First-principles data

Q: What does vdW-DF2 give for IrPt intermetallic (Pm-3m, #221)?
A: The formation energy is 0.31 eV/atom.

Task: estimate the SevenNet-l3i5+D3(BJ) (machine-learned potential) result for KAlTe2 (Immm).
Answer: energy relative to the C2/c structure 43.58 meV/atom

Q: What does MS-PBEl give for CN (Pnnm)?
A: The volume is 6.2 Å³/atom.

Q: What does HSE06 give for Pd$_8$Cu intermetallic (I4/mmm, #139)?
A: The density of states within about 0.2 eV of the Fermi level is 0.877 states/eV per atom.

Q: What does PBEsol give for MnCu$_2$B$_4$ (manganese copper boride) (Immm, #71)?
A: The density is 6.513 g/cm³, the mean distance to the nearest neighbour is 1.918 Å, the lattice constant a is 2.990 Å, the lattice constant b is 3.018 Å, the lattice constant c is 12.73 Å and the mean distance from the Cu site to its 7 nearest neighbours is 2.240 Å.

Task: estimate the evGW0@r²SCAN result for KAg$_3$CdC$_6$N$_6$ (P312, #149).
Answer: theoretical smallest direct gap 5.347 eV

Q: What does SevenNet-l3i5 (machine-learned potential) give for Hf$_2$TiVO$_8$ (hafnium titanium vanadium oxide) (Pmmm, #47)?
A: The volume is 11.6 Å³/atom.

Q: What does r2SCAN give for SrTi$_3$O$_7$ (strontium titanium oxide) (P2$_1$/m, #11) (uniaxially strained by -2% along [100])?
A: The longest distance from O to its first shell of neighbours is 2.275 Å and the mean transverse strain is 0.575 %.

Task: estimate the r2SCAN result for Sn$_3$Si (tin silicide) (Pmma, #51).
Answer: density 5.135 g/cm³, mean distance to the nearest neighbour 2.684 Å, lattice constant a 4.434 Å, lattice constant b 4.435 Å, lattice constant c 12.64 Å and mean distance from the Sn site to its 4 nearest neighbours 2.750 Å

Task: estimate the BEEF-vdW result for Ti$_7$Te (titanium telluride) (Fm-3m, #225) (3 GPa).
Answer: volume 17.0 Å³/atom

Q: What does SevenNet-l3i5 (machine-learned potential) give for Hf2FeIr3 (Cmmm)?
A: The volume is 16.1 Å³/atom.

Q: What does r²SCAN+rVV10 give for InAl3STe5 (Cm)?
A: The electron effective mass is 0.31 m_e.

Task: estimate the HSE06 result for CaCoF$_6$ (calcium cobalt fluoride) (R-3m, #166) (at the lattice parameters of BaCoF$_6$).
Answer: theoretical band gap 2.68 eV

Q: What does PET-OMat-S (machine-learned potential) give for Hf$_2$ZrW$_3$N$_6$ (hafnium zirconium tungsten nitride) (P-62m, #189)?
A: The lowest optical phonon at the zone centre (negative if imaginary) is 128.6 cm⁻¹.

Task: estimate the PBEsol result for NaSbO3 (Cmcm) (+2% uniaxial strain along [010]).
Answer: theoretical band gap 0.89 eV
Measurements on unstrained NaSbO3 (ilmenite, R-3) find a band gap of 3.6 eV.

Q: What does r2SCAN give for AgZnBi intermetallic (C2/m, #12) (ε$_{biax}$ = +2.4% in the (010) plane)?
A: The volume is 23.4 Å³/atom.

Task: estimate the EAM (force field) result for Fe$_3$CoPtNi$_7$ intermetallic (Pmmm, #47) (ε$_{biax}$ = -1% in the (001) plane).
Answer: energy relative to the unstrained cell 1.045 meV/atom and mean in-plane stress, positive in tension -1.552 GPa

Task: estimate the rVV10 result for hexaiodobenzene (C$_6$I$_6$) (ε$_{biax}$ = -2.25% in the (001) plane).
Answer: theoretical smallest direct gap 1.121 eV

Task: estimate the r2SCAN result for Pd$_8$Ag intermetallic (I4/mmm, #139) (ε$_{biax}$ = +1.2% in the (001) plane).
Answer: strain normal to the (001) plane -1.815 %

Q: What does r2SCAN give for Ti$_2$NbNi$_3$Cu$_3$Al$_3$ (Imm2, #44) (20 GPa)?
A: The density of states within about 0.4 eV of the Fermi level is 0.310 states/eV per atom.

Q: What does PBEsol give for Ti6Co5Pd (Immm)?
A: The magnetic moment is 0.26 μB/atom.

Task: estimate the MACE-MPA-0 (machine-learned potential) result for FeCo (Pnma).
Answer: volume 11.6 Å³/atom
In the lab, FeCo (Pm-3m) shows a volume of 11.66 Å³/atom (diffraction).

Q: What does PBEsol+DMFT give for ErZrCo$_2$ intermetallic (Fm-3m, #225) (ε$_{biax}$ = -3% in the (110) plane)?
A: The largest lasting moment of a d shell in the paramagnet is 0.332 μB, the largest instantaneous moment of a d shell is 1.450 μB and the mass enhancement of the quasiparticles is 1.544.

Task: estimate the PBEsol result for Sc$_3$InAlN$_5$ (scandium indium aluminum nitride) (R3m, #160) (ε$_{biax}$ = -0.75% in the (10-10) plane) (remark: doubtful).
Answer: electron effective mass 0.44 m_e